DFT results

Calculations on Ge₃S₅Se [Cm, #8] (+3% (001) biaxial strain, out-of-plane dimension fixed) with DSH yield a calculated energy gap of 1.4 eV.
Calculations on AuLaSSrTe₂ [Cmcm, #63] (ε_biax = +1.6% in the (001) plane) with HISS yield a calculated energy gap of 1.7 eV.
With LDA, we obtain for barium aluminum niobate [Fm3̄m, #225] (at a pressure of 3 GPa) a calculated energy gap of 3.0 eV.
Calculations on BaCd₂O₄Rb₂ [C2/m, #12] (using the Cs₂BaCd₂O₄ cell parameters) with r2SCAN+rVV10 yield a calculated energy gap of 1.6 eV.
Calculations on AgAlCu [I4mm, #107] with GGA-PBEsol yield a calculated energy gap of 0.0 eV.
Calculations on Cu₂Ni [Cmcm, #63] (using the TiCu₂ cell parameters) with HSE06 yield a calculated energy gap of 0.0 eV.
Calculations on BiO₅V [C2/c, #15] with r²SCAN yield a calculated energy gap of 1.3 eV.
With r2SCAN0, we obtain for Sb₂SeTe₂ [P2₁/m, #11] a calculated energy gap of 1.1 eV. Measurements on Sb2SeTe2 (alloy, R-3m) find a band gap of 0.24 eV (300 K, infrared transmission).
Calculations on NbZr₃ [Pmm2, #25] with PBEsol+DMFT yield a calculated energy gap of 0.0 eV.
Calculations on alpha-boron (at a pressure of 7.5 GPa) with GGA-PBEsol yield a calculated energy gap of 1.2 eV. In experiments on B (phase not stated) at ambient pressure, the band gap is 1.55 eV (298 K).
With r²SCAN, we obtain for Ca2CuAuN [P4/mmm] a calculated energy gap of 0.0 eV.
With DD-r2SCANH, we obtain for CuAu-ordered InGaP2 [P-4m2] (+1% uniaxial strain along [001], other dimensions held) a calculated energy gap of 1.7 eV. As measured, unstrained InGaP2 (phase not stated) has a band gap of 1.8 eV.